Task: estimate the DFT-r2SCAN result for MoGeSi [Pmn21].
Answer: density of states within about 0.4 eV of the Fermi energy 0.105 states/eV per atom

Task: estimate the LDA (VWN) result for the (111) surface plane of bcc Cr (d_slab = 4.9 Å) (remark: doubtful: it includes the strain energy of another functional's geometry).
Answer: surface energy σ 4.0 J/m^2
Experiment gives Cr (Im-3m) a mean surface energy of 2.3 J/m² (solid at melting point).

Task: estimate the DFT-r2SCAN result for the Pb_{Sb} defect (4-fold site) in LaPd₂Sb₂ [P4/nmm] (x_Pb = 25%).
Answer: unit-cell edge length a 4.590 angstrom, lattice constant c 11.04 angstrom, average nearest-neighbor distance at the 4-coordinate dopant site 2.756 angstrom and ΔV/V (per-atom volumes) 1.160 %

Q: What does DFT-PBEsol give for rhombohedral KNbO₃?
A: The volume is 13 Å3/atom.
In the lab, KNbO3 (P4mm) shows a volume of 12.98 Å³/atom (diffraction).